ScBaGeF (P4/nmm, tetragonal) by r2SCAN (remark: without LO-TO splitting) → highest-frequency Γ mode without LO–TO splitting 253 1/cm
LiCuGa2Se4 (I-42m), +1% uniaxial strain along [100], other dimensions held by HSE06 → average nearest-neighbor distance 2.448 Å, minimum first-shell distance around Li 2.494 Å, d_max from Li to its first coordination shell 2.494 Å
SrSeO₄ (I4₁/a, tetragonal), (001) biaxial strain, ε = -1.5% by vdW-DF-cx → volume per atom 13.9 Å3/atom [lab value: unstrained SrSeO4 (P21/c): volume 14.52 Å³/atom (diffraction)]
In₅Sb₃Te₃ (Pmm2, orthorhombic) by PET-OMat-S (machine-learned potential) → ΔE_f -0.20 eV atom⁻¹
NiIn2S4 (C2/m) by LDA → maximum atom-resolved spin moment 0.893 μ_B
ZrGeO4 (I41/amd), +1% biaxial strain in the (001) plane by PET-MAD-S 1.6 (machine-learned potential) → volume per atom 12.0 Å3/atom [lab value: unstrained ZrGeO4 (I41/a): volume 10.41 Å³/atom (diffraction)]
In₂MgSr₃ (P4/mmm, tetragonal) by PBEsol → ΔE_f -0.33 eV atom⁻¹
Ti₄Mg₂CN (P3̄m1, trigonal) by r2SCAN → a 3.074 Å, length of lattice vector c 14.70 Å, ρ 3.674 g/cm^3, average nearest-neighbor distance 2.337 Å
CdI2-type HfS₂, 4 GPa by rev-vdW-DF2 (remark: without LO-TO splitting) → highest-frequency Γ mode without LO–TO splitting 350 1/cm [lab value: HfS2 (P-3m1) at ambient pressure: highest zone-centre phonon 336 cm⁻¹ (single crystal, Raman scattering)]
RuW₂NbN₄ (P3m1, trigonal) by HSE12s → calculated band gap E_g 0.00 eV
CuGeAsSe (R3m) by r2SCAN → ΔE_f -0.20 eV atom⁻¹
CdLiNaO₂ (C2/m, monoclinic), (001) biaxial strain, ε = +2.25% by r2SCAN → volume per atom 13.2 Å3/atom
trigonal Se (P3121), -1% biaxial strain in the (10-10) plane by PBEsol+D3(BJ) → strain energy 1.551 meV per atom, average in-plane normal stress (+ tensile, − compressive) -0.951 GPa
MgPb₂S₃ (P3̄m1, trigonal) by r2SCAN → conduction-band effective mass 0.30 m_0
Sc₂AsSe (Pmmn, orthorhombic) by r2SCAN → bulk modulus 88 GPa
Mg3GaC (Pm-3m) by WC → lowest ω_opt(Γ) (< 0 if imaginary) 132.4 1/cm
MoWAl₂ (Fm3̄m, cubic) by PET-MAD-S 1.6 (machine-learned potential) → ΔE_f 0.23 eV atom⁻¹
RhPtLa₂P₂ (P6̄m2, hexagonal) by rMS-RPBEl → volume per atom 20.8 Å3/atom
Bi₂Ca₃Se₆ (R3̄m, rhombohedral) by mTASK → conduction-band effective mass 0.43 m_0
ZnHgMg₂Te₄ (P4̄m2, tetragonal) by DD-RSH-CAM → calculated band gap E_g 2.13 eV
Nb₂PbBaN₂O₄ (I4mm, tetragonal) by r2SCAN → ρ 7.082 g/cm^3, average nearest-neighbor distance 2.073 Å, a 5.643 Å, length of lattice vector c 9.166 Å, average distance from Pb to its 10 nearest neighbors 2.903 Å, average distance from Ba to its 10 nearest neighbors 2.924 Å
rhombohedral FeLaO₃ by HSE06 (remark: doubtful: it includes the strain energy of another functional's geometry) → ΔE_f -2.68 eV atom⁻¹ [lab value: FeLaO3 (Pnma): formation enthalpy -1374 kJ/mol (298 K)]
TaNb2V3Mn6 (Cmmm) by r2SCAN → density of electronic states g(E) within roughly 0.4 eV on either side of the Fermi level 0.376 states/eV per atom, highest zone-center phonon frequency of the computed cell 355.9 1/cm, E_mix (ref. NbVMn₂ and TaVMn₂, both P4/mmm) 0.472 meV per atom
Pb₂K₂S₃ (C2/m, monoclinic) by PBEsol → ΔE_f -0.78 eV atom⁻¹